Calculated properties

[r²SCAN] C6Cr23 (Fm-3m, No. 225), Rh dopant on a Cr site (Rh_Cr) (3-fold site), 1 out of 23: lattice parameter a = 10.52 Å, doped-site bond distance d_avg, averaged over the 3 nearest neighbours = 2.182 Å, relative variation of the volume per atom = 1.145 %
[r²SCAN] O8Sr3V2 (R-3m, No. 166), Lu dopant on a Sr site (Lu_Sr) (10-fold site), 1 out of 6: lattice parameter a = 5.607 Å, unit-cell parameter c = 19.65 Å, doped-site bond distance d_avg, averaged over the 10 nearest neighbours = 2.637 Å, relative variation of the volume per atom = -2.436 %
[r²SCAN] AuIn3Rh2Y3 (P-62m, No. 189) (remark: doubtful: the k-mesh, or the interpolation on it, may be too coarse): lattice parameter a = 7.649 Å, unit-cell parameter c = 3.857 Å
[r²SCAN] Al3CrLa2 (P6_3/mmc, No. 194), Mo dopant on a Cr site (Mo_Cr), 1 out of 6: lattice parameter a = 5.814 Å, unit-cell parameter c = 9.203 Å, doped-site bond distance d_avg, averaged over the 6 nearest neighbours = 2.801 Å, relative variation of the volume per atom = -0.356 %
[r²SCAN] Al5As3InN3 (Cm, No. 8): lattice parameter a = 13.32 Å, b-axis lattice constant = 3.628 Å, unit-cell parameter c = 8.568 Å, conventional unit-cell parameter β = 104.6 degrees
[r²SCAN] TaWMo2 (P4/mmm): lattice parameter a = 3.186 Å, unit-cell parameter c = 6.382 Å
[r²SCAN] TiPtGe2 (Pmc21): lattice parameter a = 3.481 Å, b-axis lattice constant = 6.420 Å, unit-cell parameter c = 5.977 Å, density = 9.652 g/cm3, average nearest-neighbor distance ⟨dNN⟩ = 2.550 Å, shortest nearest-neighbor distance = 2.510 Å
[GGA-PBEsol] FeIr3 (Pm-3m, No. 221), Sn dopant on a Fe site (Sn_Fe), 1 out of 8 (remark: doubtful: the cells may be in different spin or electronic states, so their differences needn't come from the stated change): lattice parameter a = 3.787 Å, doped-site bond distance d_avg, averaged over the 12 nearest neighbours = 2.744 Å, relative variation of the volume per atom = 3.259 %
[r²SCAN] HfN7Ti4Zr2 (R3m, No. 160), B dopant on a N site (B_N) (site 7 of 7), x_B = 14.3%: lattice parameter a = 3.135 Å, unit-cell parameter c = 53.50 Å, doped-site bond distance d_avg, averaged over the 6 nearest neighbours = 2.257 Å, relative variation of the volume per atom = 2.754 %
[r²SCAN] Au2Si2Y (I4/mmm, No. 139): lattice parameter a = 4.258 Å, unit-cell parameter c = 10.15 Å [experimental value: a = 4.23, c = 10.18 Å (ThCr2Si2 type, X-ray powder diffraction)]
[r²SCAN] diamond-cubic Ge (Fd-3m), Br substituting for Ge, 1 in 54: lattice parameter a = 5.714 Å, doped-site bond distance d_avg, averaged over the 4 nearest neighbours = 2.779 Å, relative variation of the volume per atom = 2.128 %
[r²SCAN] Pd2Pt9Ti (P4/mmm, No. 123), Cd dopant on a Pd site (Cd_Pd), 1 out of 4: lattice parameter a = 3.933 Å, unit-cell parameter c = 11.84 Å, doped-site bond distance d_avg, averaged over the 12 nearest neighbours = 2.818 Å, relative variation of the volume per atom = 0.957 %
[r²SCAN] MgTiZn2 (P4/mmm), In substituting for Zn, 1 in 16: lattice parameter a = 4.367 Å, unit-cell parameter c = 3.401 Å, doped-site bond distance d_avg, averaged over the 14 nearest neighbours = 2.998 Å, relative variation of the volume per atom = 1.739 %
[GGA-PBEsol] Al5Fe4Ga (P4/mmm, No. 123): lattice parameter a = 2.915 Å, unit-cell parameter c = 14.40 Å, density = 5.808 g/cm3, average nearest-neighbor distance ⟨dNN⟩ = 2.468 Å, shortest nearest-neighbor distance = 2.387 Å
[GGA-PBEsol] HNa3Se (Pm-3m, No. 221): lattice parameter a = 4.499 Å, density = 2.717 g/cm3, average nearest-neighbor distance ⟨dNN⟩ = 2.436 Å, mean nearest-neighbour (NN) distance of selenium for a coordination number of 12 = 3.181 Å [experimental value: a = 4.559 Å (cubic antiperovskite, 300 K, synchrotron powder XRD)]
[r²SCAN] Sc2RhPd (P4/mmm): lattice parameter a = 3.190 Å, unit-cell parameter c = 6.765 Å, density = 7.220 g/cm3, average nearest-neighbor distance ⟨dNN⟩ = 2.803 Å, shortest nearest-neighbor distance = 2.786 Å
[HSE] Cl6NbRb (R-3m, No. 166): lattice parameter a = 10.02 Å, unit-cell parameter c = 8.736 Å, density = 2.566 g/cm3, average nearest-neighbor distance ⟨dNN⟩ = 2.505 Å, shortest nearest-neighbor distance = 2.354 Å
[r²SCAN] AsMo (P-6m2, No. 187): lattice parameter a = 3.350 Å, unit-cell parameter c = 3.328 Å, density = 8.773 g/cm3, average nearest-neighbor distance ⟨dNN⟩ = 2.551 Å, mean nearest-neighbour (NN) distance of arsenic for a coordination number of 6 = 2.551 Å
[r²SCAN] AlK2NaP2 (Ibam, No. 72), Hg dopant on a Na site (Hg_Na), x_Hg = 10%: lattice parameter a = 6.637 Å, b-axis lattice constant = 14.58 Å, unit-cell parameter c = 6.266 Å, doped-site bond distance d_avg, averaged over the 12 nearest neighbours = 3.174 Å, relative variation of the volume per atom = 0.358 %
[r²SCAN] SnGe2Si4 (P1), Tl substituting for Sn (next to 1 Ge, 1 Si and 2 Sn), 1 in 4: lattice parameter a = 3.912 Å, b-axis lattice constant = 6.947 Å, unit-cell parameter c = 12.19 Å, doped-site bond distance d_avg, averaged over the 4 nearest neighbours = 2.694 Å, relative variation of the volume per atom = -0.083 %
[r²SCAN] O6Ti2V (C222, No. 21), In dopant on a vanadium site (In_V), 1 out of 4: lattice parameter a = 5.709 Å, b-axis lattice constant = 9.941 Å, unit-cell parameter c = 6.286 Å, doped-site bond distance d_avg, averaged over the 4 nearest neighbours = 2.019 Å, relative variation of the volume per atom = 2.503 %
[r²SCAN] Al4AuGa2La (P4/mmm, No. 123): lattice parameter a = 4.364 Å, unit-cell parameter c = 8.143 Å
[r²SCAN] N3Ti2Zr (I4/mmm, No. 139): lattice parameter a = 3.102 Å, unit-cell parameter c = 13.13 Å
[r2SCAN+D3(BJ)] CdHg5S6 (P1, No. 1): lattice parameter a = 4.216 Å, b-axis lattice constant = 6.985 Å, unit-cell parameter c = 10.20 Å